First-principles data

HISS+SOC run on BrS (Aea2) finished: calculated band gap Eg = 3.9 eV
GGA-PBEsol run on zirconium niobium arsenide (ZrNbAs2) (P6_3mc) (remark: without LO-TO splitting) finished: highest phonon wavenumber at q = 0 (without LO–TO splitting) = 277 1/cm
vdW-DF-cx run on Ag4BC (P4/mmm) finished: E_form = 1.1 eV atom⁻¹
r²SCAN run on MgZn4Se5 (I-4m2) finished: lattice constant a = 4.041 Å, unit-cell parameter c = 28.68 Å, mass per unit volume = 4.827 g/cm3, mean nearest-neighbour distance = 2.469 Å, distance from magnesium to the closest atom in its first coordination shell = 2.552 Å, longest Mg–X distance (X = first-shell neighbor) = 2.552 Å
DFT-LDA run on As5In7PSb (R3m) (remark: doubtful: it includes the strain energy of another functional's geometry) finished: E_form = -0.2 eV atom⁻¹
HSE06+D3(BJ) run on CO2 (R-3c), at a pressure of 3 GPa finished: frequency of the lowest Γ-point optical mode (negative values denote imaginary frequencies) = 42.65 1/cm
r2SCAN+rVV10 run on Mg-Co-Zn-Cu compound Mg2CoZn2Cu (C2/m) finished: E_form = -0.1 eV atom⁻¹
r²SCAN run on CdZrSeO6 (P312) finished: E_form = -1.7 eV atom⁻¹
GGA-PBEsol run on C5Si4Ti (I-4m2) (remark: doubtful) finished: electron effective mass = 1.42 mₑ
GGA-PBEsol run on Mg-Ti-Pt compound MgTiPt2 (P4/mmm) finished: E_form = -0.9 eV atom⁻¹
PBEsol+DMFT run on HfTiAu2 (P4mm) finished: max. long-lived d moment (PM state) = 0.134 μ_B, largest instantaneous d-shell magnetic moment = 1.647 μ_B, effective mass enhancement = 1.091
GGA-PBEsol run on anatase-type NOTa (remark: without LO-TO splitting) finished: highest phonon wavenumber at q = 0 (without LO–TO splitting) = 782 1/cm; vs experimental value: NOTa (P21/c): highest zone-centre phonon = 835 cm⁻¹ (powder, Raman at ambient conditions)
PET-OMat-S (machine-learned potential) run on Hf3ZrGe4Sb4 (I4mm) finished: mean atomic volume = 21 Å³/atom
r²SCAN run on S3SeSn2Zn2 (Cm) (remark: doubtful: it relaxed to a cell whose proportions differ from the given one's by over 8%) finished: mean atomic volume = 27 Å³/atom
PBEsol+DMFT run on CrMoCo8 (P4/m) finished: max. long-lived d moment (PM state) = 0.698 μ_B, largest instantaneous d-shell magnetic moment = 2.273 μ_B, effective mass enhancement = 1.875
HSE run on Sb3Se2 (R-3m), under biaxial strain of -3.6% in the (0001) plane finished: mean atomic volume = 27 Å³/atom
PET-OMat-S (machine-learned potential) run on L12 Pd3Sn (Pm-3m), +3.6% biaxial strain in the (001) plane, other dimensions held (remark: without LO-TO splitting) finished: highest phonon wavenumber at q = 0 (without LO–TO splitting) = 161 1/cm
DFT-LDA run on sodium indium gallium oxide (Na3In2GaO6) (P-31m), uniaxial [0001] strain of +2% finished: calculated band gap Eg = 2.0 eV
r²SCAN run on Ba-Sr-Pd-Sn compound BaSr2Pd6Sn3 (C2/m) finished: polycrystalline longitudinal elastic wave velocity vl = 3.600 km s⁻¹, aggregate shear-wave velocity VS = 1.877 km s⁻¹, Debye temperature from elastic wave velocities = 214.7 K
GGA-PBEsol run on magnesium telluride (MgTe) (F-43m), (001)-plane biaxial strain: +2.4%, cell clamped out of plane (remark: without LO-TO splitting) finished: highest phonon wavenumber at q = 0 (without LO–TO splitting) = 224 1/cm; vs experimental value: unstrained MgTe (phase not stated): zone-centre TO phonon = 235 cm⁻¹ (300 K, Raman spectroscopy)
PET-OMAD-S (machine-learned potential) run on silver gold oxide (AgAuO2) (Pmmm) finished: frequency of the lowest Γ-point optical mode (negative values denote imaginary frequencies) = -28.41 1/cm
GGA-PBEsol run on Sr-Ni-Au-Ga compound SrNiAuGa (R3m) finished: B0 = 64 GPa
GGA-PBEsol run on cesium fluoride (CsF3) (R-3m) finished: mean atomic volume = 19 Å³/atom
HSE12s run on hafnium tin platinum selenide (HfSnPtSe6) (R3), at a pressure of 4.5 GPa finished: calculated Eg (direct) = 1.531 eV
r²SCAN run on Sn-Cu compound Sn2Cu (C2/c) finished: mean atomic volume = 22 Å³/atom
r2SCAN+rVV10 run on CuSSe2SnY (Cc), under biaxial strain of +1.2% in the (100) plane finished: energy difference ΔE with respect to the unstrained lattice = 2.031 meV atom⁻¹, half-trace of the in-plane stress tensor (compression negative) = 1.127 GPa
r²SCAN run on cubic HfO2 (Fm-3m) (remark: doubtful) finished: mass per unit volume = 10.80 g/cm3, mean nearest-neighbour distance = 2.190 Å, lattice constant a = 5.059 Å, mean Hf-site bond distance (CN = 8) = 2.190 Å; vs experimental value: density = 10.43 g/cm³ (cubic), a = 5.11 Å (cubic)
HISS run on In4AlN5 (R3m) finished: calculated band gap Eg = 1.8 eV
rVV10 run on Nb3Se2Te4 (P3m1) (remark: without LO-TO splitting) finished: highest phonon wavenumber at q = 0 (without LO–TO splitting) = 258 1/cm
optB88-vdW run on TaTiW2 (Fm-3m) finished: DOS within ~0.2 eV of EF = 1.205 states/eV per atom, ⟨vF⟩ = 5.183 10⁵ m/s, Voigt–Reuss–Hill shear modulus = 58.77 GPa, Young's modulus (Voigt–Reuss–Hill average) = 162.0 GPa, single-crystal elastic constant C11 = 296.8 GPa, single-crystal elastic constant C12 = 183.4 GPa
GGA-PBEsol run on Pd7Hg (Fm-3m) finished: DOS within ~0.2 eV of EF = 1.510 states/eV per atom, Voigt–Reuss–Hill shear modulus = 50.29 GPa, Young's modulus (Voigt–Reuss–Hill average) = 138.6 GPa, single-crystal elastic constant C11 = 227.4 GPa, single-crystal elastic constant C12 = 170.0 GPa, single-crystal elastic constant C44 = 73.22 GPa
HSE run on HfSnO4 (Cmmm) finished: calculated band gap Eg = 4.1 eV